First-principles data

* AuInNi (F-43m): PBEsol calculated band gap 0.0 eV
* SnTi2Zn2 (Cmmm): r²SCAN+rVV10+SOC volume 16 Å³ per atom
* Mg2SiO4 (Cmc21): SevenNet-0+D3(BJ) (machine-learned potential) energy of formation -2.8 eV per atom [expt.: Mg2SiO4 (Pnma): formation enthalpy -520.02 kcal/mol (298.15 K)]
* NiCuTe (F-43m): r2SCAN lattice constant a 5.825 Å, density 8.394 g/cm³, mean distance to the nearest neighbour 2.522 Å, shortest distance from Te to its first shell of neighbours 2.522 Å, longest distance from Te to its first shell of neighbours 2.522 Å
* chalcopyrite-type CuN2P, (110) biaxial strain, ε_∥ = -2.4%, ε_⊥ = 0: r2SCAN lowest optical phonon at the zone centre (negative if imaginary) 118.6 cm⁻¹, mean electronic relative permittivity 6.050, long-wavelength refractive index (mean over directions) 2.460
* Ga5MgO8 (F-43m): r²SCAN+D4 density of states within about 0.4 eV of the Fermi level 0.082 states/eV per atom
* Ga2NP (P4/mmm), -1.2% equibiaxial strain in (001): OFR2 volume 13 Å³ per atom
* O2S (Ima2): r2SCAN volume 22 Å³ per atom [expt.: O2S (Aea2): volume 18.45 Å³/atom (143 K, diffraction)]
* AsPdY (Pnma): PET-OMat-S (machine-learned potential) energy of formation -1.2 eV per atom
* GeHfO6Sn (P312): MACE-MPA-0+D3(BJ) (machine-learned potential) elastic constant C44 116.4 GPa, Poisson's ratio (Hill average) 0.270, longitudinal speed of sound in a polycrystal 6.474 km/s, transverse speed of sound in a polycrystal 3.634 km/s, elastic Debye temperature 537.1 K
* Pb5S5SeSn (P3m1), (0001) biaxial strain, ε_∥ = +3.6%, ε_⊥ = 0: r2SCAN lowest optical phonon at the zone centre (negative if imaginary) -58.60 cm⁻¹
* As2Nb5P4Ta (Imm2), -2% equibiaxial strain in (001): PET-OMAD-S (machine-learned potential) volume 16 Å³ per atom
* Ca2PbSnO6 (P21/c): r2SCAN density 6.406 g/cm³, mean distance to the nearest neighbour 2.129 Å, lattice constant a 5.586 Å, lattice constant b 5.802 Å, lattice constant c 9.780 Å, β of the conventional cell 124.8 °
* AgAu3Ca8 (P422): HSE06 volume 31 Å³ per atom
* alpha-NaFeO2-type SrHfN2 (R-3m), +2% biaxial strain in the (0001) plane, other dimensions held: TASK calculated band gap 1.3 eV
* Al2InN3 (Imm2): HSE06 calculated smallest direct gap 3.000 eV
* Ag2AuCu (P4/mmm): rev-vdW-DF2 calculated band gap 0.0 eV
* Ga4AlN2P3 (R3m): PET-MAD-S 1.6 (machine-learned potential) shear modulus (Hill average) 59.24 GPa, Young's modulus (Hill average) 149.8 GPa, elastic constant C11 182.3 GPa, elastic constant C12 63.04 GPa, elastic constant C13 57.64 GPa, elastic constant C33 239.1 GPa
* Br6GeSr (Fm-3m): r²SCAN+rVV10+SOC hole mass (harmonic mean over directions) 1.571 m_e
* Ag2CdSSe3Si (Cm): r2SCAN lattice constant a 8.094 Å, lattice constant b 8.194 Å, lattice constant c 7.188 Å, density 5.239 g/cm³, mean distance to the nearest neighbour 2.350 Å, β of the conventional cell 123.7 °
* Mo5Ta (Cmmm), (001) biaxial strain, ε_∥ = +2%, ε_⊥ = 0: r2SCAN (remark: without LO-TO splitting) top optical phonon 260 cm⁻¹
* GaSiTi (Cmcm): LDA (remark: doubtful: it includes the strain energy of another functional's geometry) energy of formation -0.6 eV per atom
* AlAs2In3P2 (P3m1), under uniaxial strain of -3% in the [1-100] direction: HSE06 (remark: without LO-TO splitting) top optical phonon 386 cm⁻¹
* InNbO4 (P2/c): HSE06 (remark: without LO-TO splitting) top optical phonon 825 cm⁻¹ [expt.: highest zone-centre phonon 817 cm⁻¹ (powder, Raman spectroscopy)]
* BGa3NP3 (Cm): LDA volume 15 Å³ per atom
* Ag2CdGeSe2Te2 (Fmm2): PBEsol shear modulus (Hill average) 14.16 GPa, Young's modulus (Hill average) 38.86 GPa, Poisson's ratio (Hill average) 0.372, longitudinal speed of sound in a polycrystal 3.416 km/s, transverse speed of sound in a polycrystal 1.542 km/s, elastic Debye temperature 169.8 K
* Ba2LuPO6 (Fm-3m), -0.8% biaxial strain in the (001) plane: PBEsol+D3(BJ) energy relative to the unstrained cell 1.878 meV/atom, mean in-plane stress, positive in tension -2.898 GPa
* AuCuRb2Se2 (C2/m): PBEsol+D3(BJ) hole mass (harmonic mean over directions) 0.372 m_e
* HfIr2 (Cmmm): r2SCAN density of states within about 0.2 eV of the Fermi level 0.557 states/eV per atom
* As2BaCu4 (Cmmm), -1.2% equibiaxial strain in (100): r2SCAN lattice constant a 4.114 Å, lattice constant b 15.15 Å, lattice constant c 4.075 Å, density 7.079 g/cm³, mean distance to the nearest neighbour 2.534 Å, shortest distance from Ba to its first shell of neighbours 3.407 Å
* 3C-CSi, +1% equibiaxial strain in (111): HSE06 calculated band gap 2.3 eV [expt.: unstrained CSi (F-43m): band gap 2.3 eV]
* HgGa4P4Se (R3m), +1.5% biaxial strain in the (0001) plane, other dimensions held: PET-MAD-S 1.6 (machine-learned potential) energy relative to the unstrained cell 4.979 meV/atom, mean in-plane stress, positive in tension 2.385 GPa